Calculated properties

According to hybrid DFT (HSE06), the SiGe5C6 (10-10) surface (space group P31m) (4.8 Å thick film) has an ionization energy of 5.27 eV.

At the PBE+D3(BJ) level, the 3C-aluminum nitride (110) surface (7.8 Å thick film) shows an ionization energy of 5.46 eV. As measured, AlN (P63mc) has an ionisation energy of 9.5 eV (air-exposed epitaxial film, unchanged after sputter and anneal, synchrotron ARUPS).

According to AM05, the zinc metasilicate (100) surface (space group C2/m) (11.8 Å thick film) has an ionization energy of 6.23 eV.

According to HSEsol, a substitutional germanium impurity at the boron site in a sheet of boron arsenide (substituted fraction x = 1/16) (remark: doubtful: the step to a band edge, which was taken from another method's bands, may not hold here) has an ionization energy of 5.44 eV.

According to PBE+D3, the (11-20) surface of Ca2NBr (space group R-3m) (5.5 Å film) has an ionization energy of 2.92 eV.

At the HSE06@PBE level, the rhombohedral yttrium oxyfluoride (0001) surface (space group R-3m) (12.5 Å thick film) shows an ionization energy of 7.61 eV.

According to DFT-PBE, the rutile germanium dioxide (001) surface (4.4 Å thick film) has an ionization energy of 6.91 eV.

At the rev-vdW-DF2 level, an ultrathin sheet of CdMnCl4 (space group P2/m) (1-layer-thick film) shows an ionization energy of 6.56 eV.

At the DFT-PBEsol level, the (11-20) surface of CdHgSSe (space group R3m) (6.4 Å film) shows an ionization energy of 5.56 eV.

At the HSE03 level, a sheet of As2Te3 shows an ionization energy of 5.00 eV.

At the hybrid DFT (HSE06) level, a (110)-oriented surface of sphalerite (zinc sulfide) (11.4 Å thick film) shows an ionization energy of 6.76 eV. Measurements on it find an ionisation energy of 7.5 eV ((110) face, photoemission).

According to HSE06@PBE, the GaAl2P3 (010) surface (space group Imm2) (11.6 Å thick film) has an ionization energy of 6.02 eV.

According to DFT-PBE, the (11-20) surface of InAlO3 (space group R3c) (10.4 Å film) has an ionization energy of 6.59 eV.

According to HSE06@PBE, the ordered Ga0.5Al0.5N (11-20) surface (space group P3m1) (7.9 Å thick film) has an ionization energy of 6.58 eV.

At the DFT (r2SCAN) level, the ordered In0.5Al0.5As0.5Sb0.5 (11-20) surface (space group P3m1) (13.0 Å thick film) shows an ionization energy of 5.14 eV.

At the DFT-PBEsol level, the (010) surface of TaVO5 (space group P21/m) (3.7 Å film) shows an ionization energy of 6.88 eV.

According to DFT-PBE, an ultrathin sheet of ordered Mo0.5W0.5S2 has an ionization energy of 5.85 eV.

At the PBE+D3(BJ) level, the CdBeSeTe (11-20) surface (space group P3m1) (10.4 Å thick film) shows an ionization energy of 5.55 eV.

At the LAK level, an ultrathin sheet of ordered InTe0.5Se0.25S0.25 shows an ionization energy of 5.90 eV.

According to HSE06@PBE, the Cs2FI (11-20) surface (space group R-3m) (4.8 Å thick film) has an ionization energy of 5.81 eV.

According to DFT-PBE, the (11-20) surface of GaAl3As4 (space group P-3m1) (5.6 Å film) has an ionization energy of 5.01 eV.

At the HSE06@PBE level, a sheet of TlI (space group Cmcm) (3 layers) shows an ionization energy of 5.49 eV. When TlI (Cmcm) is measured, the ionisation energy is 5.6 eV (p-type).

At the DFT-PBEsol level, the Rb4HCl3 (110) surface (space group P4/mmm) (6.5 Å thick film) shows an ionization energy of 3.96 eV.

At the HSE06@PBE level, the RbAuI3 (100) surface (space group C2/m) (5.9 Å thick film) shows an ionization energy of 5.56 eV.

At the DFT (LDA) level, the InScO3 (11-20) surface (space group R3c) (10.9 Å thick film) shows an ionization energy of 6.82 eV.

At the WC level, the wurtzite indium antimonide (11-20) surface (space group P63mc) (9.2 Å thick film) shows an ionization energy of 4.70 eV. In experiments on InSb (F-43m), the ionisation energy is 4.9 eV.

At the DFT-PBE level, the rock-salt lead telluride (110) surface (space group Fm-3m) (4.6 Å thick film) shows an ionization energy of 4.76 eV. Experiment gives PbTe (Fm-3m) an ionisation energy of 5 eV (photoemission threshold).

At the DFT-PBE level, the (010) surface of Al6As5P (space group Cm) (18.1 Å film) shows an ionization energy of 5.36 eV.

At the rev-vdW-DF2 level, an ultrathin sheet of boron nitride (space group P-6m2) (3L) shows an ionization energy of 5.95 eV.

According to WC, a thin film exposing the (110) face of LiSi2N3 (thickness t ≈ 9 Å (ordered-cell indices), Ag substitution at the outermost Li sites) has an ionization energy of 4.73 eV.

According to DFT-PBE, the (110) surface of ZnTe (space group F-43m) (8.7 Å film) has an ionization energy of 5.23 eV. In experiments on it, the ionisation energy is 5.75 eV ((110) face).

At the DFT (LDA) level, the (001) surface of diamond cubic Si (space group Fd-3m) (14.9 Å film, hydrogen-capped) shows an ionization energy of 5.01 eV.